DFT results

crystal	symmetry	theory	remark	ΔHf [eV/atom]	measured
Zn2SeTe	R-3m	PET-OMAD-S (machine-learned potential)	-	-0.28	-
monoclinic Gd5In2Bi6	P2/m, monoclinic	PBE+U	-	-0.56	-
ZrS2	P21/c	PET-MAD-S 1.6+D3(BJ) (machine-learned potential)	-	-1.85	ZrS2 (P-3m1): formation enthalpy -573 kJ/mol (powder, assessed value from the OECD NEA thermochemical review)
ScY2Al3N6	P3m1	MACE-MPA-0 (machine-learned potential)	-	-1.30	-
tetragonal CoPtCu	I4mm, tetragonal	PET-OMat-S (machine-learned potential)	-	-0.01	-
hexagonal Hf3P2S3	P-62m, hexagonal	SevenNet-l3i5 (machine-learned potential)	-	-1.13	-
trigonal ZrSSe	P3m1, trigonal	rev-vdW-DF2	-	-1.54	-
rhombohedral GaLu3O6	R3, rhombohedral	DFT (LDA)	doubtful: it includes the strain energy of another functional's geometry	-3.38	-
TaOTe	Cmmm	DFT-PBEsol	doubtful: it includes the strain energy of another functional's geometry	-1.19	-
In3Ga3P2As4	Cm	DFT-PBE	doubtful: it includes the strain energy of another functional's geometry	-0.27	-
hexagonal Sm2FeGe3	P6/mmm, hexagonal	DFT-PBE	-	-0.61	-
trigonal ordered PbGe0.5Sn0.5	P3m1, trigonal	DFT-PBEsol	doubtful: it includes the strain energy of another functional's geometry	0.26	-
Pt3GeSi	Cmcm	r²SCAN+rVV10	doubtful: it includes the strain energy of another functional's geometry	-0.55	-
tetragonal Al6Sb5Bi	P-4m2, tetragonal	optB88-vdW	-	-0.24	-
rhombohedral Hg2Cd5S6Te	R3m, rhombohedral	PET-OMat-S (machine-learned potential)	-	-0.45	-
Ta2Ru2NiCo3	C2/m	DFT-PBEsol	-	-0.22	-
TaZrCN	P4/mmm	PET-OMat-S (machine-learned potential)	-	-1.17	-
NbSiC2	P3m1	DFT-r2SCAN	doubtful: it includes the strain energy of another functional's geometry	-0.08	-
trigonal K5Ag3	P3m1, trigonal	r²SCAN+D4	doubtful: it includes the strain energy of another functional's geometry	0.19	-
hexagonal GaAlNP	P-6m2, hexagonal	RPBE	-	0.02	-
trigonal TaSi3C2Ge2	P3m1, trigonal	PET-OMAD-S (machine-learned potential)	doubtful: it includes the strain energy of another functional's geometry	0.17	-
Ta2F	C2/m	DFT-PBEsol	doubtful: it relaxed to a cell whose proportions differ from the given one's by over 8%	-0.81	-
rhombohedral SrZrPd2As2	R3m, rhombohedral	vdW-DF	doubtful: it includes the strain energy of another functional's geometry	-0.78	-
Au9Ag2PdIn3	P3m1	DFT-PBE	-	-0.05	-
orthorhombic TiNiSi4	Amm2, orthorhombic	rSCAN	doubtful: it includes the strain energy of another functional's geometry	-0.14	-
InGaAl2S6	R3	PW91	doubtful: it includes the strain energy of another functional's geometry	-0.81	-
tetragonal CoNiSnSi	P4mm, tetragonal	DFT-PBE	doubtful: it includes the strain energy of another functional's geometry	-0.07	-
tetragonal ordered Cd0.8Hg0.2Se	I-4m2, tetragonal	DFT-PBEsol	-	-0.49	-
orthorhombic Ti3TaSi2Ge2	Pmmm, orthorhombic	DFT-PBEsol	-	-0.47	-
orthorhombic AlPS4	I222, orthorhombic	SevenNet-0 (machine-learned potential)	doubtful: it includes the strain energy of another functional's geometry	-0.58	-
TaMoN	P3m1	DFT-PBE	-	-0.46	-
orthorhombic Ta2GeC	Immm, orthorhombic	DFT-PBE	-	-0.18	-